{"formula": "β-Nb2N", "case": "+2.4% biaxial strain in the (0001) plane, other dimensions held", "xc": "DFT-PBEsol", "average nearest-neighbor distance [angstrom]": 2.180, "smallest first-neighbour distance of nitrogen [angstrom]": 2.179, "maximum distance from N to its first-shell neighbors [angstrom]": 2.182}
{"formula": "ordered GaAs0.5Sb0.5", "sg": "Pmm2", "case": "-2% biaxial strain in the (001) plane", "xc": "DFT-PBE", "cell length a [angstrom]": 4.156, "cell length b [angstrom]": 12.51, "unit-cell parameter c [angstrom]": 6.065, "density ρ [g/cc]": 5.309, "average nearest-neighbor distance [angstrom]": 2.540, "smallest first-neighbour distance of antimony [angstrom]": 2.625}
{"formula": "MgZn2Se3", "sg": "P3m1", "xc": "GW (G₀W₀@PBE)", "calculated VBM–CBM gap [eV]": 2.79}
{"formula": "Cr2F5", "sg": "C2/c", "case": "-2.25% uniaxial strain along [010]", "xc": "PET-OMat-S (machine-learned potential)", "energy relative to the unstrained structure [meV atom⁻¹]": 2.847, "σ (uniaxial, tension positive) [GPa]": -2.942}
{"formula": "Bi2Sb2Se3Te3", "sg": "Pm", "xc": "PBE+D3(BJ)", "calculated direct band gap [eV]": 0.207}
{"formula": "WSn3O8", "sg": "Pmmm", "xc": "DFT-PBEsol", "cell length a [angstrom]": 3.174, "cell length b [angstrom]": 6.755, "unit-cell parameter c [angstrom]": 6.855, "density ρ [g/cc]": 7.547, "average nearest-neighbor distance [angstrom]": 2.036, "smallest first-neighbour distance of tungsten [angstrom]": 1.940}
{"formula": "SrMnBi2", "sg": "I-4m2", "case": "+1.5% uniaxial strain along [110]", "xc": "B3LYP", "remark": "doubtful: the step to a band edge, which was taken from another method's bands, may not hold here", "calculated VBM–CBM gap [eV]": 1.05}
{"formula": "LiCrO2", "sg": "C2/m", "measured": "LiCrO2 (R-3m): ordered moment 2.68 μB (for Cr, neutron diffraction)", "xc": "LDA+U", "maximum site-projected spin moment [Bohr magnetons]": 2.659}
{"formula": "ordered Si0.5Ge0.5O2", "sg": "P21/c", "xc": "DFT-PBEsol", "conduction-band effective mass [m_0]": 0.33}
{"formula": "NaCrTeS4", "sg": "P2/m", "case": "-4.5% uniaxial strain along [010], other dimensions held", "xc": "DFT-PBE", "average nearest-neighbor distance [angstrom]": 2.516, "smallest first-neighbour distance of sulfur [angstrom]": 2.422, "maximum distance from S to its first-shell neighbors [angstrom]": 2.895}
{"formula": "Si-II", "measured": "Si (α): density 2.33 g/cm³ (298 K)", "xc": "DFT-PBEsol", "density ρ [g/cc]": 3.091, "average nearest-neighbor distance [angstrom]": 2.492, "cell length a [angstrom]": 4.810, "unit-cell parameter c [angstrom]": 2.608, "average nearest-neighbor distance at the 6-coordinate Si site [angstrom]": 2.531}
{"formula": "Ag3Cu4Al5", "sg": "Cmm2", "xc": "DFT-PBEsol", "remark": "doubtful", "DOS near E_F (about ±0.4 eV) [states/eV per atom]": 0.283}
{"formula": "PtPdHg2", "sg": "C2/m", "xc": "PET-OMAD-S (machine-learned potential)", "atomic volume [A^3/atom]": 17.4}
{"formula": "In2Ga3AlP6", "sg": "Cm", "xc": "DFT-PBEsol", "smallest first-neighbour distance of indium [angstrom]": 2.507, "maximum distance from In to its first-shell neighbors [angstrom]": 2.541}
{"formula": "VPtS4", "sg": "P2/m", "xc": "WC", "magnetization M [μ_B/atom]": 0.18}
{"formula": "Li2TaNbO6", "sg": "R3", "case": "+4.5% shear strain between [1-100] and [11-20]", "xc": "GLLB-SC", "conduction-band effective mass [m_0]": 1.19}